Computed values

Compound	Symmetry	System	Theory	Calculated energy gap [eV]	experimental value
rhombohedral ClCsF6	R-3	(0001) in-plane biaxial strain of +0.8%	HSE06	4.6	-
cubic Co3FeMn4	Im-3m	-	HSE06	0.0	-
orthorhombic Ag4CaP2	Cmmm	(001) in-plane biaxial strain of +1.6%	r2SCAN+D3(BJ)-ATM	0.0	-
BaSrHf2O6	R3	-	HSE06	6.1	-
tetragonal Ag2Ni2SbSn	P4mm	-	PBEsol+DMFT	0.0	-
wurtzite SZn	-	-	HSE06	3.5	band gap = 3.91 eV (2H, 2 K, gap at Gamma)
rhombohedral ordered Sn0.2Si0.3Ge0.5	R3m	-	HISS+SOC	0.4	-
orthorhombic Rh5Ta3	Cmmm	(001) in-plane biaxial strain of +1.6%	HSE06	0.0	-
cubic Mg6O8Ti	Fm-3m	-	LDA	3.7	-
trigonal As2Os3	P-3m1	-	MS-B86bl	0.0	-
tetragonal MoV5	P4/mmm	-	BLYP	0.0	-
trigonal Ge2Ru3	P-3m1	-	HSE06	0.0	-
orthorhombic Mo2Ni9Ti	Fmmm	-	r²SCAN	0.0	-
tetragonal Ag3Zr2	P4/nmm	(100) in-plane biaxial strain of +1%	HSE06	0.0	-
CaO	-	shear strain of +1.8% between the [110] and [001] directions	HSE06	5.3	unstrained CaO (Fm-3m): band gap = 7.0 eV
trigonal FrLi3S2	P-3m1	-	r²SCAN	3.0	-